DFT results

Calculations on hexagonal Bi2Ge2Te5 with r2SCAN+rVV10 yield a heat of formation of -0.14 eV per atom. Measurements on it find a formation enthalpy of -210 kJ/mol, or -0.2418 eV/atom (powder, 298 K, EMF of concentration cells).

Calculations on AgZn(SO4)2 (C2/m) with DFT-r2SCAN yield an atomic volume of 12.2 Å³ per atom.

With r2SCAN+rVV10, we obtain for C5H7N3S (P2_1/c) a n(S 3p) per atom summed over filled states of 4.0 and a band center ε_3p − E_VBM of occupied S states of -2.63 eV.

With r2SCAN+rVV10, we obtain for TiTeS (P3m1) an absorption cross section per unit volume of a small sphere in water from 400 to 700 nm of 17 μm²/μm³ and an absorption cross section per unit volume of a small sphere in water from 700 to 1350 nm of 5.2 μm²/μm³.